HfZr5N5 (space group C2/m, #12) by r²SCAN+SOC => volume 13.1 Å^3/atom
TaPt3Ni (space group C2/c, #15) by r²SCAN+rVV10 => volume 14.6 Å^3/atom
Y2GeCl2 (space group P-3m1, #164) by HSE06+D3 => volume 26.9 Å^3/atom
In3Ga5Se4S4 (space group Pm, #6) by r²SCAN+D3(BJ) => volume 25.0 Å^3/atom
CsK2CdF5 (space group Immm, #71) by PET-MAD-S 1.6 (machine-learned potential) => volume 19.4 Å^3/atom
antifluorite rubidium oxide by DFT-r2SCAN => volume 25.6 Å^3/atom [expt.: volume 25.52 Å³/atom (diffraction)]
Mg2Ga2S5 (space group P-3m1, #164) by DFT (LDA) => volume 19.3 Å^3/atom
MnHfF6 (space group R-3, #148) by DFT-PBEsol => volume 17.1 Å^3/atom
Nb2Co5Ir (space group I4/mmm, #139) by PET-OMat-S (machine-learned potential) => volume 12.7 Å^3/atom
Hf2Si (space group I4/mcm) by DFT-r2SCAN => volume 18.5 Å^3/atom
Fe2RuB3 (space group R32) by SCAN+rVV10 => volume 8.7 Å^3/atom
Cs2Rb2Cd4Sb3As (space group I4mm) by DFT-HSE06 => volume 35.0 Å^3/atom
LiAgSO4 (space group I-4) by DFT-PBEsol => volume 13.8 Å^3/atom
NbRh3Co3Al (space group Amm2, #38) by DFT-PBEsol => volume 12.7 Å^3/atom
Cu3Nb2O8 (space group P-1, #2) by DFT-HSE06 (remark: not the ground state) => volume 11.6 Å^3/atom
BaRuIrO6 (space group P312, #149) by DFT-r2SCAN => volume 15.0 Å^3/atom